Simulation summary

When MgSnO3 in Cmcm is calculated with PBEsol, the calculated band gap E$_{g}$ is 2.0 eV. As measured, MgSnO3 (phase not stated) has an optical gap of 3.38 eV (film, direct allowed, spray-deposited from 1:1 Mg:Sn solution, annealed at 500 C, Tauc plot).
When La$_{2}$YF$_{3}$Br$_{6}$ in C2/m is calculated with r²SCAN+D3(BJ), the calculated band gap E$_{g}$ is 4.1 eV.
When TaCu$_{2}$Al$_{3}$ in P4mm is calculated with HSE06, the calculated band gap E$_{g}$ is 0.0 eV.
When NbRuMo$_{4}$ in Cmmm is calculated with BEEF-vdW, the calculated band gap E$_{g}$ is 0.0 eV.
We ran HISS on Ca$_{3}$Cd$_{2}$Cu$_{2}$As$_{4}$ in P$\bar{3}$m1 (-2.25% (11$\bar{2}$0) biaxial strain, out-of-plane dimension fixed) and found that its calculated band gap E$_{g}$ is 1.1 eV.
When Ag3TiAl4 in P4/mmm (on the lattice of Ag3CoAl4) is calculated with HSE06, the calculated band gap E$_{g}$ is 0.0 eV.
We ran SCAN on ZnInAlSe$_{3}$Te in P1 and found that its calculated band gap E$_{g}$ is 1.7 eV.
We ran PBEsol on BaMgZrSe$_{4}$ in P4/nbm ((001) in-plane biaxial strain of +2.4%) and found that its calculated band gap E$_{g}$ is 2.4 eV.
We ran WC on Ir$_{2}$CuZn$_{4}$ in Cmmm and found that its calculated band gap E$_{g}$ is 0.0 eV.
We ran HSE06 on ordered Cd$_{0.25}$Zn$_{0.75}$Te in Pm and found that its calculated band gap E$_{g}$ is 1.9 eV.
We ran r2SCAN on W3Cu2Al3 in P3m1 and found that its calculated band gap E$_{g}$ is 0.0 eV.
When ZnGa$_{4}$As$_{4}$S in R3m is calculated with GAM, the calculated band gap E$_{g}$ is 0.2 eV.
We ran revM11 on potassium iododichloride (KICl$_{2}$) in P6$_{3}$/mmc and found that its calculated band gap E$_{g}$ is 8.3 eV.
When GaAl$_{4}$As$_{3}$N$_{2}$ in R3m is calculated with optPBE-vdW, the calculated band gap E$_{g}$ is 0.0 eV.
When Ag$_{2}$CdSe$_{4}$ in I4$_{1}$/a (at 6 GPa) is calculated with HSE06, the calculated band gap E$_{g}$ is 0.8 eV.
We ran LDA on ordered Ge$_{0.2}$Si$_{0.8}$C in I$\bar{4}$m2 and found that its calculated band gap E$_{g}$ is 1.4 eV.
We ran HSE06 on SmYO$_{2}$Br$_{2}$ in Imma (remark: doubtful: it relaxed to a cell whose proportions differ from the given one's by over 8%) and found that its calculated band gap E$_{g}$ is 3.5 eV.
We ran HSE06 on AgSnGaF$_{6}$ in P312 (keeping the NaSnGaF$_{6}$ lattice) and found that its calculated band gap E$_{g}$ is 4.0 eV.
When Na$_{2}$CdGeTe$_{2}$Se$_{2}$ in C2 is calculated with HSE06, the calculated band gap E$_{g}$ is 1.5 eV.
When SrIn$_{2}$Se$_{4}$ in I422 is calculated with HSE06, the calculated band gap E$_{g}$ is 2.6 eV.
When MnHg$_{3}$Se$_{4}$ in P$\bar{4}$2m is calculated with HISS, the calculated band gap E$_{g}$ is 1.0 eV.
When LiAg$_{2}$Al$_{3}$Te$_{6}$ in P31m is calculated with LC-ωPBE, the calculated band gap E$_{g}$ is 5.1 eV.
We ran HSE06 on GaAl$_{2}$As$_{3}$ in Imm2 (at 3 GPa) and found that its calculated band gap E$_{g}$ is 2.0 eV.
We ran PBEsol+D3 on AuIn2 in Fm-3m and found that its calculated band gap E$_{g}$ is 0.0 eV. As measured, it has a band gap of 0 eV (a metal, no gap).
We ran SCAN on YHfNb2Ge2 in P4mm and found that its calculated band gap E$_{g}$ is 0.0 eV.
We ran HSE06 on CaAuAs in P$\bar{6}$m2 (uniaxially strained by +4.5% along [1$\bar{1}$00]) and found that its calculated band gap E$_{g}$ is 0.0 eV.
When Zr$_{2}$Cu$_{2}$GaAl in P$\bar{6}$m2 is calculated with r2SCAN, the calculated band gap E$_{g}$ is 0.0 eV.
When magnesium carbodiimide (MgCN$_{2}$) in C2/m is calculated with HSE06, the calculated band gap E$_{g}$ is 5.1 eV.
When LuScSe$_{2}$O$_{6}$F$_{2}$ in Pm is calculated with HSE06, the calculated band gap E$_{g}$ is 5.3 eV.
When MgV$_{2}$Br$_{6}$ in C2/m is calculated with PBEsol+DMFT (remark: not the ground state), the calculated band gap E$_{g}$ is 2.8 eV.
We ran LDA on Ga$_{5}$P$_{4}$Bi in R3m and found that its calculated band gap E$_{g}$ is 0.0 eV.
When CaMgAsO$_{4}$F in C2/c (at 12 GPa) is calculated with r2SCAN, the calculated band gap E$_{g}$ is 5.6 eV.